rhombohedral CoCO₃ in R3̄c, rhombohedral was studied in r2SCAN+U, Reuss's bound at 300 K, where its bulk modulus equals 121 GPa. Experiment gives it a bulk modulus of 125 GPa.

Ti2AlC MAX phase in P63/mmc was studied in revPBE, where its bulk modulus equals 133 GPa. In experiments on Ti2AlC (P63/mmc), the bulk modulus is 144 GPa (MAX phase).

cubic AuGa₂ in Fm3̄m, cubic was studied in SCAN, where its bulk modulus equals 99 GPa.

CdSiP2 in I-42d was studied in RPBE, where its bulk modulus equals 69 GPa. In the lab, it shows a bulk modulus of 97 GPa (chalcopyrite).

cubic Hf3N4 in I-43d was studied in r²SCAN, where its bulk modulus equals 216 GPa. Experimentally, Hf3N4 (I-43d) has a bulk modulus of 227 GPa (powder, compression measurements).

rock-salt KCl was studied in PBEsol, Reuss's bound at 300 K, on the crystal relaxed again in that, where its bulk modulus equals 16 GPa. When it is measured, the bulk modulus is 18.1 GPa (sylvite, single crystal, 298 K, adiabatic).

tetragonal Li₂B₄O₇ in I4₁cd, tetragonal was studied in HSE06, Reuss's bound, as under hydrostatic pressure, where its bulk modulus equals 38 GPa.

Within SCAN, cubic perovskite KMnF3 in Pm-3m is found to have a bulk modulus of 73 GPa. When it is measured, the bulk modulus is 64.9 GPa (adiabatic).

Within optB86b-vdW, Reuss's bound, as under hydrostatic pressure, monoclinic NbSe₃ in P2₁/m, monoclinic is found to have a bulk modulus of 41 GPa.

TmPO4 in I41/amd was studied in optB88-vdW, where its bulk modulus equals 158 GPa. Experiment gives TmPO4 (I41/amd) a bulk modulus of 144 GPa (zircon, 300 K, high-pressure XRD).

rhodochrosite (MnCO₃) in R3̄c, rhombohedral was studied in rev-vdW-DF2, where its bulk modulus equals 105 GPa. Experimentally, it has a bulk modulus of 114 GPa (rhodochrosite).

Tl2SeO4 in Pnma was studied in revTPSS (remark: it relaxed far from the starting structure), where its bulk modulus equals 23 GPa.

Within RPA, titanite-type CaSi2O5 in C2/c (on the r2SCAN structure) (remark: Reuss's bound; only a stand-in for this quantity) is found to have a bulk modulus of 174 GPa. Experimentally, it has a bulk modulus of 178.2 GPa (single crystal, single-crystal X-ray diffraction to 5.9 GPa).

ZnCr2O4 in Fd-3m was studied in r2SCAN+rVV10, where its bulk modulus equals 205 GPa. Experiment gives ZnCr2O4 (Fd-3m) a bulk modulus of 183.1 GPa (spinel).

Within B3LYP, garnet-type Co₃Al₂Si₃O₁₂ is found to have a bulk modulus of 162 GPa.

Within B3LYP, Nb₂SnC MAX phase in P6₃/mmc, hexagonal is found to have a bulk modulus of 163 GPa. In the lab, it shows a bulk modulus of 180 GPa (211 MAX phase, hexagonal, powder, 300 K, high-pressure synchrotron XRD in DAC).

Within HSEsol, TiP-type MoC is found to have a bulk modulus of 392 GPa.

tetragonal HfGeO₄ in I4₁/a, tetragonal was studied in PET-OMAD, Reuss's bound at 300 K, on a structure that the potential relaxed and DFT didn't, where its bulk modulus equals 218 GPa. In experiments on it, the bulk modulus is 242 GPa (high-pressure angle-dispersive powder X-ray diffraction).

Within BLYP, skutterudite LaRu₄Sb₁₂ is found to have a bulk modulus of 76 GPa. In experiments on it, the bulk modulus is 98 GPa (filled skutterudite).

Within optB88-vdW, wolframite-type InNbO₄ is found to have a bulk modulus of 167 GPa. Measurements on it find a bulk modulus of 179 GPa (wolframite).

Within PET-OMAD, Reuss's bound at 300 K, on a structure that the potential relaxed and DFT didn't, diopside (CaMgSi2O6) in C2/c is found to have a bulk modulus of 93 GPa. In the lab, it shows a bulk modulus of 112.93 GPa (diopside, single crystal, 298 K, adiabatic, Hill average from single-crystal constants, Brillouin scattering).

rock-salt SrO in Fm3̄m, cubic was studied in PBEsol, Reuss's bound at 300 K, on the crystal relaxed again in that, where its bulk modulus equals 89 GPa. When SrO (Fm-3m) is measured, the bulk modulus is 87.3 GPa (298 K, adiabatic).

KTaO3 in Pm-3m was studied in BEEF-vdW, where its bulk modulus equals 182 GPa. Experiment gives it a bulk modulus of 235 GPa (cubic perovskite, adiabatic).

Within LDA, tetragonal TiBe₁₂ in I4/mmm, tetragonal is found to have a bulk modulus of 137 GPa. In the lab, it shows a bulk modulus of 134 GPa (298 K, adiabatic).

calcite CaCO3 in R-3c was studied in HSE06, where its bulk modulus equals 79 GPa. In the lab, CaCO3 (R-3c) shows a bulk modulus of 70 GPa (calcite, from single-crystal elastic constants).

Within r2SCANh, rock-salt NbC in Fm3̄m, cubic is found to have a bulk modulus of 323 GPa. Experiment gives NbC (Fm-3m) a bulk modulus of 296 GPa.

half-Heusler ZrCoSb in F-43m was studied in HSE06+D3, where its bulk modulus equals 171 GPa. Experiment gives it a bulk modulus of 135 GPa.

Within r2SCAN+rVV10, D88 Ti₅Si₃ is found to have a bulk modulus of 151 GPa. In the lab, it shows a bulk modulus of 140 GPa (single crystal, Hill average of elastic constants measured by resonance).

Within rev-vdW-DF2, skutterudite CoSb₃ is found to have a bulk modulus of 88 GPa. In experiments on CoSb3 (Im-3), the bulk modulus is 93 GPa (skutterudite).

Within optB88-vdW, Lu2O3 in Ia-3 is found to have a bulk modulus of 156 GPa. Experiment gives it a bulk modulus of 161 GPa (powder, sonic resonance).

Within r²SCAN, Ti2GeC MAX phase in P63/mmc is found to have a bulk modulus of 167 GPa. In the lab, Ti2GeC (P63/mmc) shows a bulk modulus of 211 GPa (298 K, compression).

Within PBE0, zircon-type ZrSiO₄ is found to have a bulk modulus of 229 GPa. In the lab, it shows a bulk modulus of 227.9 GPa (zircon, single crystal, 298 K, adiabatic, nonmetamict).